Simulation summary

GGA-PBEsol run on 2H delafossite CuAlO2 (remark: doubtful) finished: hole mass (harmonic mean over directions) = 4.765 m_e; vs experiment: CuAlO2 (delafossite 3R, R-3m): hole mass = 0.9 m_e (single crystal, in the basal plane, 300 K, ARPES)
HSE06 run on RbBrF2 in R-3m, -1.5% (0001) biaxial strain finished: calculated band gap = 4.56 eV
r²SCAN run on Lu3As2S in P-3m1, in the Sc3As2S lattice finished: resistivity times mean free path, ρλ (along c) = 24.17 10⁻¹⁶ Ω m²
GGA-PBEsol run on Cd3HgTe4 in R3m, under 0.5 GPa pressure finished: lowest optical phonon at the zone centre (negative if imaginary) = 19.45 cm⁻¹
r2SCAN+rVV10 run on AgAuS in P21/m, +2% (100) biaxial strain finished: energy relative to the unstrained cell = 3.274 meV/atom, mean in-plane stress, positive in tension = 1.149 GPa
B3PW91 run on BaS2 in Immm finished: calculated band gap = 2.46 eV; vs experiment: BaS2 (C2/c): band gap = 2.72 eV (nanostructure, diffuse reflectance)
AM05 run on HfZrN2 in P-3m1 finished: density of states within about 0.2 eV of the Fermi level = 0.273 states/eV per atom
MS-B86bl run on CaCu4P2 in R-3m, biaxially strained by +1% in the (0001) plane, cell otherwise fixed finished: calculated band gap = 0.00 eV
GGA-PBEsol run on AlWCN in P3m1 finished: volume = 11.7 Å³/atom
r2SCAN+D3(BJ) run on Ti3AgGa2 in P4/mmm finished: volume = 15.5 Å³/atom
DD-RSH-CAM+SOC run on scheelite-type LuVO4 in I41/a, +3% shear strain between [100] and [001] finished: calculated band gap = 5.52 eV; vs experiment: unstrained LuVO4 (I41/amd): band gap = 3.8 eV (single crystal)
r²SCAN run on Ag2Ir5 in I4/mmm finished: formation energy = 0.13 eV/atom
rev-vdW-DF2 run on CaScSb in P4/nmm (remark: doubtful: it includes the strain energy of another functional's geometry) finished: formation energy = -0.83 eV/atom
rVV10 run on VO2At in Cmcm finished: net magnetic moment = 0.23 μB/atom
PET-OMAD-S (machine-learned potential) run on Li2MgGeSe3S in P1 finished: volume = 23.1 Å³/atom
B3LYP+SOC run on CdIn2GeSbAs3 in Cm, uniaxial [010] strain of +1.5%, laterally clamped (remark: doubtful) finished: calculated band gap = 0.36 eV
GGA-PBEsol run on SnGe2 in P-3m1, -0.5% (0001) biaxial strain finished: density of states within about 0.2 eV of the Fermi level = 0.057 states/eV per atom, energy relative to the unstrained cell = 0.519 meV/atom, mean in-plane stress, positive in tension = -0.646 GPa
GGA-PBEsol run on Li2Hg2PSb in R3m finished: volume = 21.4 Å³/atom
GGA-PBEsol run on Pb2HfSnO6 in Imm2, in the Pb2HfTiO6 lattice (remark: without LO-TO splitting) finished: highest zone-center phonon frequency = 881 cm-1
r²SCAN run on LaYCo in Immm, +1.6% uniaxial strain along [100], other dimensions held finished: density of states within about 0.2 eV of the Fermi level = 0.870 states/eV per atom, energy relative to the unstrained cell = 2.021 meV/atom, uniaxial stress, positive in tension = 1.354 GPa
rSCAN run on Nb2MoZn in P4/mmm, uniaxial [110] strain of -2.25%, laterally clamped (remark: doubtful) finished: mean Fermi velocity = 4.375 10⁵ m/s
r2SCAN+D3(BJ)-ATM run on anticotunnite Li2O, -2.4% (001) biaxial strain finished: lowest optical phonon at the zone centre (negative if imaginary) = 163.9 cm⁻¹, mean electronic relative permittivity = 2.859, long-wavelength refractive index (mean over directions) = 1.691; vs experiment: unstrained Li2O (Fm-3m): electronic permittivity = 2.68 (infrared reflectivity); unstrained Li2O (antifluorite (C1), Fm-3m): refractive index = 1.644 (at 589 nm)
r²SCAN run on MgZn3Se3Te in Amm2, -3% biaxial strain in the (001) plane finished: static dielectric constant = 8.9
GAM run on Ag4NiAu in P4/mmm finished: volume = 17.7 Å³/atom